## TiAl2 (space group Cmcm)
PBEsol results
lattice parameter a: 3.938 angstrom
unit cell dimension b: 12.84 angstrom
unit-cell edge length c: 3.757 angstrom
density ρ: 3.561 g/cm3
mean NN distance: 2.722 angstrom
shortest nearest-neighbor distance: 2.721 angstrom
measured: TiAl2 (I41/amd): density 3.512 g/cm³ (X-ray density)

## bixbyite Gd₂O₃, Ca substitutional on Gd (site 2 of 2), 1 in 16
PBEsol results
lattice parameter a: 10.71 angstrom
average of the 6 shortest interatomic distances from the doping site: 2.366 angstrom
relative change in volume per atom: -0.329 %

## orthorhombic In₂Ga₂As₃Sb (space group #38), Pb substitutional on In, 25% Pb
PBE results
lattice parameter a: 4.344 angstrom
unit cell dimension b: 8.653 angstrom
unit-cell edge length c: 12.36 angstrom
average of the 4 shortest interatomic distances from the doping site: 2.823 angstrom
relative change in volume per atom: 2.797 %

## tetragonal SrAuSi₃ (strontium gold silicide) (space group #107)
r2SCAN results
lattice parameter a: 4.415 angstrom
unit-cell edge length c: 9.957 angstrom
measured: a = 4.409, c = 9.947 Å

## orthorhombic ordered Mg₀.₅Zn₀.₅O (space group #26), Cu substitutional on Zn, 1 in 8
PBEsol results
lattice parameter a: 3.273 angstrom
unit cell dimension b: 5.630 angstrom
unit-cell edge length c: 5.129 angstrom
average of the 4 shortest interatomic distances from the doping site: 1.980 angstrom
relative change in volume per atom: -0.121 %

## monoclinic Ca-Au-Mg compound Ca₆AuMg (space group #12)
PBE results
lattice parameter a: 12.43 angstrom
unit cell dimension b: 5.801 angstrom
unit-cell edge length c: 8.149 angstrom
density ρ: 2.757 g/cm3
mean NN distance: 3.180 angstrom
conventional unit cell angle β: 108.8 deg

## monoclinic ordered InSe₀.₆₂₅S₀.₃₇₅ (space group #6)
PBE+D3(BJ) results
lattice parameter a: 6.880 angstrom
unit cell dimension b: 3.975 angstrom
unit-cell edge length c: 16.62 angstrom

## Sn3N4 (space group P31c)
PBE results
lattice parameter a: 9.199 angstrom
unit-cell edge length c: 6.654 angstrom

## wurtzite InN, C substitutional on N, under -1.5% of biaxial strain in the (0001) plane, 25% C
PBEsol results
lattice parameter a: 3.478 angstrom
unit-cell edge length c: 5.912 angstrom
average of the 4 shortest interatomic distances from the doping site: 2.195 angstrom
relative change in volume per atom: 2.048 %

## tetragonal Ti-Ta-Nb-Ru compound Ti₂TaNbRu₄ (space group #123), Bi substitutional on Ta, 1 in 4
PBEsol results
lattice parameter a: 4.393 angstrom
unit-cell edge length c: 6.208 angstrom
average of the 8 shortest interatomic distances from the doping site: 2.730 angstrom
relative change in volume per atom: 1.021 %

## trigonal WMoSe₂Te₂ (space group #156), Bi substitutional on Se (next to 3 Mo), 1 in 8
rev-vdW-DF2 results
lattice parameter a: 3.430 angstrom
unit-cell edge length c: 13.68 angstrom
average of the 3 shortest interatomic distances from the doping site: 2.853 angstrom
relative change in volume per atom: 1.358 %

## trigonal Hf₂CN (space group #164), Zr substitutional on Hf, 1 in 18
r2SCAN results
lattice parameter a: 3.188 angstrom
unit-cell edge length c: 5.506 angstrom
average of the 6 shortest interatomic distances from the doping site: 2.316 angstrom
relative change in volume per atom: 0.225 %